Computed values

Task: estimate the PET-OMAD-S (machine-learned potential) result for tetragonal BaO₃Ti (-0.5% biaxial strain in the (001) plane).
Answer: volume 12.7 Å3/atom
In the lab, unstrained BaO3Ti (P4mm) shows a volume of 12.86 Å³/atom (diffraction).

Task: estimate the DFT (PBE) result for hexagonal CoEr₅Sn₃ (space group P6₃/mcm).
Answer: volume 25.4 Å3/atom

Task: estimate the DFT (PBE) result for trigonal CoNi₂Si₆ (space group P3̄m1).
Answer: volume 13.1 Å3/atom

Q: What does DFT (r2SCAN) give for rhombohedral Cu₆Pt (space group R3̄m) (at 10 GPa)?
A: The volume is 11.7 Å3/atom.

Q: What does AM05 give for hexagonal close-packed Nb?
A: The volume is 17.9 Å3/atom.
Measurements on Nb (Im-3m) find a volume of 18.56 Å³/atom (diffraction).

Q: What does GFN1-xTB (tight binding) give for cubic ordered Ga₀.₅Al₀.₅As (space group F4̄3m)?
A: The volume is 22.8 Å3/atom.

Q: What does DFT (PBEsol) give for cubic Mn₂Se₄Zn (space group Fd3̄m) (+1.5% uniaxial strain along [001])?
A: The volume is 20.5 Å3/atom.

Q: What does DFT (PBE) give for tetragonal ordered Sr₀.₅Ba₀.₅HfO₃ (space group P4/mmm) (+1.6% biaxial strain in the (110) plane)?
A: The volume is 14.8 Å3/atom.

Task: estimate the PET-OMat-S (machine-learned potential) result for TiWAl (space group P-6m2) (at 7.5 GPa).
Answer: volume 15.4 Å3/atom

Task: estimate the SevenNet-0 (machine-learned potential) result for monoclinic ordered HfSi₀.₅Ge₀.₅O₄ (space group P2/m).
Answer: volume 10.7 Å3/atom

Q: What does MACE-MPA-0 (machine-learned potential) give for monoclinic Al₃GaN₆Sc₂ (space group Cm)?
A: The volume is 12.0 Å3/atom.

Q: What does PBE+U give for trigonal Ca₂O₉Ta₂V₂ (space group P3̄c1)?
A: The volume is 12.7 Å3/atom.

Q: What does DFT (PBE) give for Sn3Si2Ge5 (space group R3m) (-0.8% uniaxial strain along [0001])?
A: The volume is 26.6 Å3/atom.

Task: estimate the PET-OMat-S+D3(BJ) (machine-learned potential) result for ZrSiC2 (space group P63mc).
Answer: volume 13.3 Å3/atom

Q: What does MACE-MPA-0 (machine-learned potential) give for hexagonal As₃Cd₄Cu (space group P6̄m2) (remark: doubtful: it relaxed to a cell whose proportions differ from the given one's by over 8%)?
A: The volume is 23.8 Å3/atom.

Task: estimate the PBE+D4 result for orthorhombic F₃KLi₂ (space group Immm) (at 4.5 GPa).
Answer: volume 11.6 Å3/atom

Task: estimate the PET-OMat-S (machine-learned potential) result for cubic ordered Zn₀.₂₅Cd₀.₇₅O (space group P4̄3m).
Answer: volume 15.8 Å3/atom

Task: estimate the PET-OMat-S (machine-learned potential) result for Mg3ZnS4 (space group Pm-3m).
Answer: volume 17.6 Å3/atom

Task: estimate the DFT (PBE) result for CoIr (space group P63/mmc) (remark: not the ground state).
Answer: volume 12.9 Å3/atom

Task: estimate the PBEsol+D3(BJ) result for orthorhombic AlAuSeTe (space group Pmm2) (at 8 GPa).
Answer: volume 19.8 Å3/atom

Task: estimate the optB88-vdW result for tetragonal FeO (space group P4₂/mmc) (remark: not the ground state).
Answer: volume 10.1 Å3/atom
When FeO (R-3m) is measured, the volume is 10.07 Å³/atom (8 K, diffraction).

Q: What does DFT (PBEsol) give for Al2PAs (space group P-4m2) (-1% uniaxial strain along [110])?
A: The volume is 21.6 Å3/atom.

Task: estimate the PBE+D3(BJ) result for rhombohedral BrHg₂P (space group R3m).
Answer: volume 29.8 Å3/atom

Task: estimate the EAM (force field) result for hexagonal AgAl₂Ti (space group P6̄m2) (remark: doubtful: it relaxed to a cell whose proportions differ from the given one's by over 8%).
Answer: volume 17.4 Å3/atom